Simulation summary

Formula	Symmetry	System	Theory	Remark	Calculated smallest direct gap [eV]	experiment
(11-20) C2 Hf1 Si1 surface	R3m	8.3 Å film	PBE0@PBE	-	2.263	-
Ge5 S4 Se4 Sn3	Pm	-	GLLB-SC	-	1.612	-
(110) zinc-blende gallium(III) arsenide surface	-	16.3 Å film	HSE06@PBE	-	1.350	bulk GaAs (zincblende, F-43m): band gap 1.42 eV (298 K)
Al4P2AsSb	R3m	(11-20) surface, 6.1 Å film	HSE	doubtful: the step to a band edge, which was taken from another method's bands, may not hold here	0.685	-
(11-20) ordered Rb0.5K0.5Cl surface	R-3m	9.0 Å film	PBE0@PBE	-	6.346	-
potassium magnesium antimonide KMgSb	P4/nmm	(100) surface, 14.5 Å film	HSE06@PBE	-	1.556	-
Ta2O5	Pmmn	(010) surface, 19.5 Å film	GGA-PBEsol	-	1.946	bulk Ta2O5 (Amm2): band gap 4.0 eV (powder, diffuse reflectance)
(001) B1 rubidium fluoride surface	-	17.2 Å film	HSE06@PBE	-	6.863	bulk RbF (rock salt, Fm-3m): band gap 10.3 eV (mostly low-temperature values)
sodium lithium gallium telluride NaLiGa2Te4	I-4	(100) surface, 16.9 Å film	r²SCAN	-	1.768	-
Ga2S2Te	I41md	-	r2SCAN+rVV10	-	2.556	-
S1 Se1 Sn1	P21/m	2D sheet, 1 layer	HSE06+D3(BJ)	-	1.823	-
calcium magnesium sulfide CaMgS2	R-3m	-	HSEsol	-	4.485	-
(100) rutile stannic oxide surface	P42/mnm	12.1 Å film	GGA-PBE	doubtful	1.378	SnO2 (P42/mnm): band gap 3.6 eV (n-type)
chalcopyrite NaPN2	I-42d	-	HSE06+D3(BJ)-ATM	-	6.310	-
SnGeSe2	P21/m	sheet, 1 layer	HSE06@PBE	-	1.596	-
laurionite-type HPbOBr	-	-	HSE	-	4.178	-